{"compound": "Ca2PtSe", "space_group": "R-3m, no. 166", "method": "DFT (PBEsol)", "remark": "doubtful", "static dielectric constant": 17.7}
{"compound": "LaHfNbO6", "space_group": "P-31c, no. 163", "system": "-1% (0001) biaxial strain", "method": "DFT (PBEsol)", "static dielectric constant": 28.7}
{"compound": "ZnHfN2", "space_group": "I-42d, no. 122", "system": "+2.4% (001) biaxial strain", "method": "r2SCAN meta-GGA", "static dielectric constant": 11.7}
{"compound": "Mg3MoP4", "space_group": "Pmn21, no. 31", "method": "DFT (PBEsol)", "remark": "doubtful", "static dielectric constant": 20.1}
{"compound": "CaAsPN4", "space_group": "Cc, no. 9", "method": "r2SCAN meta-GGA", "static dielectric constant": 12.0}
{"compound": "Ca2NI", "space_group": "P63/mmc", "system": "+1% biaxial strain in the (10-10) plane", "method": "r2SCAN+D3(BJ)-ATM", "static dielectric constant": 13.6}
{"compound": "orthorhombic-I ZrO2", "space_group": "Pbca, no. 61", "method": "DFT (PBEsol)", "static dielectric constant": 25.0, "lab value": "ZrO2 (phase not stated): static permittivity = 25"}
{"compound": "ordered BaGaTa0.5Nb0.5O5", "space_group": "P-1, no. 2", "system": "+1.2% (001) biaxial strain", "method": "r2SCAN meta-GGA", "static dielectric constant": 30.0}
{"compound": "NaScGeBr3Cl3", "space_group": "P1, no. 1", "method": "DFT (PBEsol)", "static dielectric constant": 12.6}
{"compound": "LaAgMo2O8", "space_group": "I-4, no. 82", "system": "at p = 15 GPa", "method": "r2SCAN meta-GGA", "static dielectric constant": 14.4}
{"compound": "ordered MgSiPSb0.5As0.5", "space_group": "P1, no. 1", "method": "DFT (PBEsol)", "remark": "doubtful", "static dielectric constant": 13.1}
{"compound": "KNbO3", "space_group": "Amm2, no. 38", "system": "-0.8% (010) biaxial strain", "method": "r2SCAN meta-GGA", "static dielectric constant": 71.1, "lab value": "unstrained KNbO3 (Amm2): static permittivity = 1000 (component relevant to r42)"}
{"compound": "Ca3MgO4", "space_group": "Cmmm", "system": "-0.8% uniaxial strain along [001]", "method": "DFT (PBEsol)", "static dielectric constant": 18.2, "lab value": "Ca3MgO4 (alloy, Fm-3m): static permittivity = 10 (film, 15 nm, capacitance-voltage)"}
{"compound": "Ba2HFBr2", "space_group": "P-4m2", "method": "DFT (PBEsol)", "static dielectric constant": 9.1}
{"compound": "InBr", "space_group": "Fm-3m", "method": "DFT (PBEsol)", "remark": "doubtful", "static dielectric constant": 27.7, "lab value": "InBr (Cmcm): static permittivity = 34.7"}
{"compound": "Y4InAl2N7", "space_group": "R3m", "method": "DFT (PBEsol)", "static dielectric constant": 40.3}
{"compound": "ScAlN2", "space_group": "R3m", "method": "DFT (PBEsol)", "static dielectric constant": 11.3}
{"compound": "RbKPdBr4", "space_group": "Pmmm", "method": "DFT (PBEsol)", "remark": "doubtful", "static dielectric constant": 5.6}
{"compound": "Ca2Nb2O7", "space_group": "C2/m, no. 12", "method": "r2SCAN meta-GGA", "static dielectric constant": 11.0, "lab value": "Ca2Nb2O7 (monoclinic, P21): static permittivity = 45 (constant strain, 11 component)"}
{"compound": "CdGa2S3Se", "space_group": "P1, no. 1", "method": "DFT (PBEsol)", "static dielectric constant": 9.8}
{"compound": "ordered Al0.5In0.5O", "space_group": "I4mm, no. 107", "method": "r2SCAN meta-GGA", "static dielectric constant": 9.3}
{"compound": "ordered Ba0.25Ca0.75S", "space_group": "Cmmm, no. 65", "system": "+4.5% [001]/[100] shear strain", "method": "DFT (PBEsol)", "static dielectric constant": 14.8}
{"compound": "ordered Mg0.5Zn0.5Se0.25Te0.75", "space_group": "P-4m2, no. 115", "system": "+2.25% [100]/[001] shear strain", "method": "DFT (PBEsol)", "static dielectric constant": 9.7}
{"compound": "CaIn2PbBr6", "space_group": "R3", "system": "+1.5% uniaxial strain along [0001]", "method": "r2SCAN meta-GGA", "static dielectric constant": 17.5}
{"compound": "BaSr2Zn3O6", "space_group": "C2, no. 5", "system": "at p = 4.5 GPa", "method": "DFT (PBEsol)", "static dielectric constant": 13.1}
{"compound": "fergusonite YTaO4", "space_group": "C2/c, no. 15", "method": "DFT (PBEsol)", "static dielectric constant": 19.3}
{"compound": "CsLi2RhCl6", "space_group": "R-3, no. 148", "method": "r2SCAN meta-GGA", "static dielectric constant": 5.8}
{"compound": "ordered Na0.5Li0.5InTe2", "space_group": "I-4, no. 82", "system": "+3% [001]/[100] shear strain", "method": "DFT (PBEsol)", "static dielectric constant": 9.7}
{"compound": "Sc2TiSnO7", "space_group": "Cm, no. 8", "method": "DFT (PBEsol)", "static dielectric constant": 12.3}
{"compound": "BaB2PbO6", "space_group": "R-3", "system": "+3% biaxial strain in the (10-10) plane, other dimensions held", "method": "DFT (PBEsol)", "static dielectric constant": 14.2}
{"compound": "BaRaTe6", "space_group": "P-4", "method": "r2SCAN meta-GGA", "remark": "doubtful", "static dielectric constant": 18.7}
{"compound": "CdSc2SeTe3", "space_group": "P1, no. 1", "method": "DFT (PBEsol)", "static dielectric constant": 11.3}